First-principles data

1. CuMg2 (space group Fddd): PBE0 unit cell dimension a 5.278 Å, b 9.064 Å, cell length c 18.279 Å; vs experiment: a = 9.07 Å (oF48, on the paper's own axes)
2. rock-salt hafnium carbide: GGA-PBE aggregate shear modulus 182 GPa, isotropic Young's modulus 433 GPa, effective isotropic Poisson ratio 0.192, C11 499 GPa, C12 102 GPa, C13 102 GPa; vs experiment: shear modulus 193 GPa (polycrystal, 298 K, C/Hf 0.967, adjusted to zero porosity), Young's modulus 460 GPa, Poisson's ratio 0.17 (298 K, approximate value), C11 500 GPa, C12 114 GPa (B1 NaCl, 298 K)
3. ZnCs2Ge3Se8 (space group P2_12_12_1): r2SCAN0 atomic volume 31.7 Å³/atom; vs experiment: volume 30.14 Å³/atom (293 K, diffraction)
4. α-trimanganese tetraoxide: r2SCAN0 (remark: in its own antiferromagnetic order) net magnetic moment μ 0.00 μ_B/atom; vs experiment: saturation moment per atom 0.264 μB (body-centred tetragonal)
5. scandium aluminate perovskite: r2SCAN meta-GGA unit cell dimension a 5.223 Å, b 7.211 Å, cell length c 4.928 Å; vs experiment: a = 5.232, b = 7.204, c = 4.937 Å (diffraction, on the paper's own axes)
6. pyrochlore yttrium dititanate: r2SCAN0 ΔE_f -3.73 eV atom⁻¹; vs experiment: formation enthalpy -3870 kJ/mol (powder, 298.15 K, oxide melt solution calorimetry)
7. zinc-blende aluminum arsenide (space group F-43m): HSE06 hybrid DFT C33 116 GPa, C44 57.5 GPa, C66 57.5 GPa; vs experiment: C44 59.4 GPa (cubic, 298 K)
8. pyrite-type SiP2 (space group Pa-3): HSE06 hybrid DFT ΔE_f -0.15 eV atom⁻¹
9. CrNaSi2O6 (space group C2/c): DFT-LDA ΔE_f -2.76 eV atom⁻¹
10. Y3Sc2Al3O12 (yttrium scandium aluminum garnet) (space group Ia-3d): HSE06+D3 unit cell dimension a 12.222 Å; vs experiment: a = 12.271 Å (garnet)
11. H4B2O4 (bis-boronic acid) (space group P2_1/c): revPBE+D3 calculated E_g (direct) 4.78 eV
12. CeN (cerium nitride) (space group Fm-3m): BEEF-vdW, with its ensemble's spread ΔE_f -1.44 eV atom⁻¹; vs experiment: formation enthalpy -78.2 kcal/mol, or -1.7 eV/atom (298 K)
13. zinc-blende GaP (space group F-43m): r2SCAN meta-GGA longitudinal sound speed c_l 6.32 km/s, transverse sound velocity 3.75 km/s, characteristic Debye temperature Θ 450 K; vs experiment: longitudinal speed of sound 6.32 km/s (298 K), transverse speed of sound 3.75 km/s, Debye temperature 460 K (zincblende, 0 K)
14. α-Zn3P2 (space group P42/nmc): PBE+D3 ΔE_f -0.16 eV atom⁻¹; vs experiment: formation enthalpy -159 kJ/mol (298 K, relative to white phosphorus)
15. VAlTe2O8 (space group P2_1/c): MS2 atomic volume 13.0 Å³/atom; vs experiment: volume 13.05 Å³/atom (298 K, diffraction)
16. CoLuC2 (space group Amm2): LAK atomic volume 11.6 Å³/atom
17. cubic gallium antimonide: r2SCAN+D4 calculated E_g (direct) 0.51 eV; vs experiment: band gap 0.7 eV (sphalerite)
18. NaH3Se2O6 (sodium trihydrogen selenite) (space group P2_1/c): SCAN atomic volume 11.7 Å³/atom
19. ZrI3 (zirconium triiodide) (space group Pmmn): SCAN ΔE_f -1.08 eV atom⁻¹; vs experiment: ZrI3 (phase not stated): formation enthalpy -397.48 kJ/mol (298 K)
20. zinc-blende boron arsenide: B3LYP calculated E_g (direct) 4.54 eV; vs experiment: smallest direct gap 4.12 eV (298 K, ellipsometry)
21. LiZnP (space group F-43m), on the r2SCAN structure: r2SCANh calculated band gap 2.03 eV; vs experiment: band gap 2.04 eV (optical measurement at room temperature)
22. AgAsSe2 (space group R-3m): r2SCAN-L calculated band gap 0.08 eV; vs experiment: AgAsSe2 (rocksalt (B1), Fm-3m): band gap 0.9 eV
23. Bi3O4Cl (space group C2/c), on the r2SCAN structure: r2SCAN0 calculated band gap 4.63 eV; vs experiment: optical gap 2.79 eV (at an unstated temperature, on a powder)
24. rock-salt calcium sulfide (space group Fm-3m), r2SCAN-optimized structure: r2SCAN with independent particles and G0W0's gap, where absorption reaches 1 per μm (remark: by direct transitions alone, 0.90 eV above the indirect gap) calculated optical gap 5.35 eV; vs experiment: band gap 4.43 eV (NaCl type, single crystal, 2 K, indirect, X conduction band to Gamma valence band)
25. CaWO4 (calcium tungstate) (space group I4_1/a), r2SCAN-optimized structure: G₀W₀@PBE calculated band gap 6.33 eV
26. Mn5Si3-type Y5Si3: HSE06+D3 ΔE_f -0.89 eV atom⁻¹
27. LaCuOSe (lanthanum copper oxyselenide) (space group P4/nmm), r2SCAN-optimized structure: r2SCANh calculated E_g (direct) 2.58 eV; vs experiment: band gap 2.8 eV (direct)
28. cubic Sc2O3 (space group Ia-3): LAK calculated band gap 4.56 eV; vs experiment: band gap 6.0 eV (approximate)
29. CsGdZnTe3 (space group Cmcm), on the r2SCAN+rVV10 structure: HSE06 hybrid DFT calculated band gap 2.11 eV; vs experiment: band gap 2.12 eV (orthorhombic, approximate)
30. Ag3Ba4Ge20 (space group Pm-3n): GGA-PBE longitudinal sound speed c_l 3.70 km/s, transverse sound velocity 1.88 km/s, characteristic Debye temperature Θ 215 K; vs experiment: Debye temperature 231 K (type-I clathrate, diffraction, powder XRD ADPs)
31. γ-copper iodide: BEEF-vdW C33 42.6 GPa, C44 19.2 GPa, C66 19.2 GPa; vs experiment: C44 18.2 GPa (sphalerite)
32. zinc-blende ZnS (space group F-43m): GGA-PBE static dielectric constant 9.4; vs experiment: static permittivity 8.3 (sphalerite, at 10^12 Hz)